Calculated properties

crystal, space group, case, measured, functional, remark, result
ordered Mg0.5Zn0.5, #221, -, -, PBEsol, -, density of states within about 0.2 eV of the Fermi level 0.330 states/eV per atom; mean Fermi velocity 13.01 10⁵ m/s
AgInSnO4, Pmc21, -, -, r²SCAN, -, volume 13.2 Å³/atom
Cu4O3, #141, biaxially strained by +1.2% in the (001) plane, -, MACE-MPA-0 (machine-learned potential), -, "energy relative to the unstrained cell 1.217 meV/atom; mean in-plane stress, positive in tension 1.313 GPa"
Cs2PbSnI6, P4/m, -1% biaxial strain in the (001) plane, -, PBEsol, -, "energy relative to the unstrained cell 1.051 meV/atom; mean in-plane stress, positive in tension -0.349 GPa"
Ni2CuSn, P3m1, -3% biaxial strain in the (0001) plane, -, LDA, -, density of states within about 0.4 eV of the Fermi level 0.577 states/eV per atom
TaNbO4, Cmmm, at 4 GPa, -, PBE, -, density of states within about 0.2 eV of the Fermi level 0.470 states/eV per atom
PdAu2CdZn4, #166, -, -, PBE, -, density of states within about 0.2 eV of the Fermi level 0.262 states/eV per atom
NiCu7In4, P-3m1, -, -, r²SCAN, -, density of states within about 0.4 eV of the Fermi level 0.253 states/eV per atom
PbSi3CGe3, #25, -, -, PET-OMAD-S (machine-learned potential), -, volume 19.4 Å³/atom
TaPbSe2, #187, -, -, LDA, doubtful: it includes the strain energy of another functional's geometry, formation energy -0.69 eV/atom
ordered GaP0.5As0.5, #156, -, -, PBE, without LO-TO splitting, highest zone-center phonon 353 cm-1
Ti2SiGe, Pmmm, -, -, LDA, -, volume 14.6 Å³/atom
VS2, -, "sheet, on the lattice of VSe2", -, PBEsol, doubtful, density of states within about 0.2 eV of the Fermi level 0.565 states/eV per atom; largest spin moment on one atom 0.583 μB
manganese ditelluride (MnTe2), #205, "ε_biax = +3% in the (110) plane, all other strains zero", -, PBE, doubtful, energy relative to the unstrained cell 13.35 meV/atom
bismuth trichloride (BiCl3), -, nanosheet, -, HSE06, -, electron affinity 4.24 eV
Ga2Al2SbPAs2, #39, -, -, GFN1-xTB (tight binding), -, volume 23.5 Å³/atom
LiNbO3-type zinc metagermanate, #161, biaxially strained by -2% in the (10-10) plane, -, GLLB-SC, -, hole mass (harmonic mean over directions) 3.610 m_e
CdPbO2, -, sheet, -, LDA, doubtful, ionization potential 4.37 eV
FeTi2S2Se2, C2/m, at 5 GPa, -, PBE, -, calculated band gap 0.00 eV
InCu7O4, #12, biaxially strained by +1.5% in the (001) plane, -, r²SCAN, -, longest distance from O to its first shell of neighbours 1.862 Å; strain normal to the (001) plane -2.415 %
Co3Pd, #164, -, -, PBE, doubtful: it includes the strain energy of another functional's geometry, formation energy 0.10 eV/atom
TaN, P-6m2, on the lattice of WN, "TaN (P-6m2): bulk modulus = 369 GPa (powder, synchrotron XRD in a diamond anvil cell to 41 GPa)", PET-MAD-S 1.6 (machine-learned potential), -, bulk modulus 351 GPa
Hf2Sn3O10, #65, using the Ti2Sn3O10 cell parameters, -, AM05, -, calculated band gap 2.85 eV
rutile ZnF2, P42/mnm, +2.4% biaxial strain in the (001) plane, "unstrained ZnF2 (rutile, P42/mnm): a = 4.72, c = 3.14 Å; unstrained ZnF2 (tetragonal, P42/mnm): density = 4.9 g/cm³", PBE, -, lattice constant a 4.918 Å; lattice constant c 3.122 Å; density 4.546 g/cm³; mean distance to the nearest neighbour 2.065 Å; shortest distance from F to its first shell of neighbours 2.065 Å; longest distance from F to its first shell of neighbours 2.126 Å